| Crystal | Space group | Case | Theory | Result | lab value |
|---|---|---|---|---|---|
| NpNi2 | R-3m | +0.5% uniaxial strain along [0001] | PET-OMat-S (machine-learned potential) | cell volume per atom 14.4 Å³ per atom | unstrained NpNi2 (Fd-3m): volume 14.90 Å³/atom (diffraction) |
| CsRbOsCl4Br2 | I-4m2 | - | PBEsol+SOC | net magnetization 0.16 μB/atom | - |
| PtAl4Sn | P4/mmm, tetragonal | - | BEEF-vdW | calculated band-gap energy 0.00 eV | - |
| LaAgOSe | P4/nmm | - | PBEsol+SOC | electron effective mass m* 0.23 m0 | - |
| Y2Co8SiGe | Immm, orthorhombic | - | MVS | net magnetization 1.11 μB/atom | - |
| Co3Zn4 | R-3m | on the lattice of Ir3Zn4 | WC | calculated band-gap energy 0.00 eV | - |
| Rh2BiAsS2 | P2_1, monoclinic | - | HSE | mass per unit volume 8.638 g/cm3; average nearest-neighbor distance 2.393 Å; lattice parameter a 5.961 Å; b-axis length 5.965 Å; c-axis length 5.991 Å; cell angle beta (conventional cell) 91.70 ° | - |
| Cu3PS4 (copper thiophosphate) | P-43m, cubic | - | r²SCAN | polycrystalline longitudinal sound velocity 5.596 km s⁻¹; transverse acoustic velocity v_T in polycrystalline form 2.811 km s⁻¹; Θ_D (elastic) 364.1 K | - |
| MgHgGe2P4 | I-4 | - | GGA-PBEsol | hole eff. mass (directional harmonic avg.) 0.230 m0; shear modulus (VRH average) 34.04 GPa; Young's modulus (Voigt–Reuss–Hill average) 88.21 GPa; stiffness matrix element C11 105.9 GPa; stiffness matrix element C12 56.91 GPa | - |
| BaSi7P10 | P1 | - | HSE | calculated band-gap energy 1.41 eV | - |
| BaSrMgH6 | P3m1 | - | r²SCAN | stiffness matrix element C33 81.13 GPa; stiffness matrix element C44 34.66 GPa; Poisson's ratio (Voigt–Reuss–Hill average) 0.182; polycrystalline longitudinal sound velocity 4.984 km s⁻¹; transverse acoustic velocity v_T in polycrystalline form 3.109 km s⁻¹; Θ_D (elastic) 432.4 K | - |
| AgC2N3 (silver dicyanamide) | Pnma, orthorhombic | +2.4% biaxial strain in the (100) plane | GGA-PBEsol | calculated E_g^dir 3.533 eV | - |